Simulation summary

compound	space group	system	functional	calculated Eg^dir [eV]	expt.
cubic barium fluoride	-	pressure: 10 GPa	LDA (VWN)	7.247	BaF2 (fluorite, Fm-3m) at ambient pressure: smallest direct gap = 11.0 eV (single crystal, Γ15-Γ1 interband transition, above exciton peak, reflection spectra)
tetragonal zinc difluoride	-	pressure: 16 GPa	GW (G₀W₀@PBEsol)	7.411	ZnF2 (P42/mnm) at ambient pressure: band gap = 7.0 eV
zinc-blende CdS	F-43m	+2% biaxial strain in the (111) plane, other dimensions held	revPBE+D3(BJ)	1.139	unstrained CdS (sphalerite, F-43m): band gap = 2.42 eV (298 K)
caesium bismuthide	Fm-3m, #225	-	HSE06	1.417	-
CdZnS2	P-4m2	-	GW (G₀W₀@PBE)	2.389	-
InAl3As4	R3m, #160	-	HSE06+D3(BJ)	1.819	-
gallium(III) arsenide	-	-3% equibiaxial strain in (111)	PBEsol	0.496	unstrained GaAs (sphalerite, F-43m): band gap = 1.42 eV (298 K)
calcium fluoride	Fm-3m, #225	+2% biaxial strain parallel to (111), zero out-of-plane strain	GW (G₀W₀@PBE)	10.66	unstrained CaF2 (fluorite, Fm-3m): smallest direct gap = 11.7 eV (single crystal, Γ15-Γ1 interband transition, above exciton peak, reflection spectra)
rhombohedral potassium niobium oxide	-	uniaxial strain ∥ [0001]: +1%	PBEsol	3.037	-
RbO3Br	R3m, #160	+0.5% equibiaxial strain in (0001)	HSE06@PBE	5.286	-
silicon dioxide	I41/amd, #141	-	HSE06@PBE	9.084	SiO2 (P42/mnm): optical gap = 8.75 eV (single crystal, 290 K, optical absorption threshold)
Al3PAs2	I-4m2, #119	in the Al3PSb2 lattice	PBE	0.892	-
TiSiC2	P3m1, #156	uniaxial strain ∥ [0001]: -2%	HSE06	1.763	-
calcite calcium carbonate	-	-	PBE+D3(BJ)	5.141	-
boron nitride	P-6m2, #187	initialized in the P-6m2 phase	GW (G₀W₀@PBEsol)	6.128	BN (hexagonal (h-BN), P63/mmc): smallest direct gap = 6.4 eV (film, 300 K, photocurrent spectroscopy)
lithium fluoride	-	+0.5% equibiaxial strain in (111)	PBE0@PBE	12.19	unstrained LiF (Fm-3m): band gap = 14.2 eV